Simulation summary

Within PET-MAD-S 1.6 (machine-learned potential), AgGaMg4Li2 (P4/mmm) is found to have a LiMg2Ag–LiMg2Ga mixing energy (Fm-3m endmembers as reference) of -14.69 meV per atom. Within RPBE, a N dopant on an O site (N_O) (site 1 of 2) in monoclinic LaBO3 (1 in 18) is found to have a M_tot per cell of 1 Bohr magnetons and a maximum local spin moment of 0.763 Bohr magnetons. Within DFT (PBE), MgPb4SnSe6 (P2/m) is found to have a formation energy per atom of -0.63 eV atom⁻¹. A (1 1 0)-oriented surface of FeCo (Pm-3m) (9.9 Å film) was studied in r2SCAN meta-GGA, where its work function Φ equals 4.95 eV. Within DFT (PBE), a (1 0 0)-oriented surface of AlGa2Li3O6 (C2/m) (12.9 Å film) is found to have a VBM depth below vacuum of 5.25 eV. A (1 0 0)-oriented surface of γ-CuTi (P4/nmm) (9.4 Å film) was studied in DFT (PBE), where its nearest-neighbor distance averaged over all atoms equals 2.577 Å, its film thickness (nucleus to nucleus) equals 7.708 Å and its minimum distance between any two atoms equals 2.541 Å. Cs3RbO4 (C2) was studied in RPBE, where its V/N equals 28.7 Å³/atom. Within DFT (PBE), a (0001)-oriented surface of C40 NbSi2 (6.6 Å film) is found to have a surface formation energy of 2.26 J/m². Within DFT (PBEsol), WTaS3Se (Pm) is found to have a computed band gap of 0.00 eV. ordered Ta0.5Nb0.5N (P-6m2) was studied in DFT (PBEsol), where its V/N equals 10.6 Å³/atom. A (3 1 1)-oriented surface of AuGe2 (Fm-3m) (9.3 Å film) was studied in DFT (PBEsol), where its surface formation energy equals 0.70 J/m². InZn5Mg6 (Imm2) was studied in r2SCAN meta-GGA, where its density equals 4.221 g/cm3, its nearest-neighbor distance averaged over all atoms equals 2.682 Å, its length of lattice vector a equals 8.741 Å, its length of lattice vector b equals 9.695 Å, its lattice constant c equals 5.455 Å and its average bond length from In to its 12 closest atoms equals 3.078 Å. Within DFT (PBE), a (11-20)-oriented slab of ordered Ga0.5Al0.5N (about 8 Å thick, with Sc for the outermost Ga) is found to have a VBM depth below vacuum of 4.32 eV. The neutral Ba vacancy (V_Ba) (site 3 of 3) in γ-Ta2Ba4O9 (P63/m) (30-atom cell, from the pure elements) was studied in DFT (PBEsol), where its defect formation energy equals 8.54 eV. Within mBJ, SnGe2Si3N8 (C2) is found to have a computed largest eigenvalue gap in the neighborhood of the Fermi level of 3.456 eV and a computed energy gap between occupied and unoccupied states of 3.456 eV. TiNbSi4 (Amm2) was studied in r²SCAN+SOC, where its DOS near EF (about ±0.4 eV) equals 0.372 states/eV per atom. A Sn dopant on a Ga site (Sn_Ga) (next to 1 Ga and 3 Se) in ordered In0.25Ga0.75Te0.5Se0.5 (P3m1) (1 in 12) was studied in PBE+D3 (remark: doubtful: it includes the strain energy of another functional's geometry), where its substitution energy E_sub equals 1.06 eV. Within r²SCAN+rVV10, a two-dimensional (2D) nanosheet of FeC2N2S2 (C2/m) (2 layers) is found to have a maximum local spin moment of 3.511 Bohr magnetons. A (11-20)-oriented surface of ordered GaAs0.8Sb0.2 (R3m) (6.2 Å film) was studied in SevenNet-0 (machine-learned potential), where its surface formation energy equals 0.47 J/m². Within DFT (PBEsol), CuGa2 (Fm-3m) is found to have a DOS near EF (about ±0.2 eV) of 0.307 states/eV per atom and a Fermi-surface average of vF of 12.48 10⁵ m/s. Mg2SiGeO6 (Cm) was studied in DFT (PBEsol), where its incompressibility equals 129 GPa. Within DFT (PBEsol), SbAs (R3m) is found to have a length of lattice vector a of 4.057 Å, a lattice constant c of 10.46 Å, a density of 6.573 g/cm3, a nearest-neighbor distance averaged over all atoms of 2.736 Å and an average bond length from Sb to its 3 closest atoms of 2.736 Å. Measurements on SbAs (R3m) find a = 4.066, c = 10.889 Å (single crystal, 295 K, single-crystal X-ray diffraction). Measurements on SbAs (hexagonal, R-3m) find a density of 6 g/cm³ (298 K). The neutral Sn vacancy (V_Sn) in ordered Sn0.125Ge0.875 (Amm2) (32-atom cell) was studied in r²SCAN+rVV10, where its DOS near EF (about ±0.4 eV) equals 0.165 states/eV per atom. Within DFT-LDA, WMoB4 (R3m) is found to have a DOS near EF (about ±0.4 eV) of 0.279 states/eV per atom.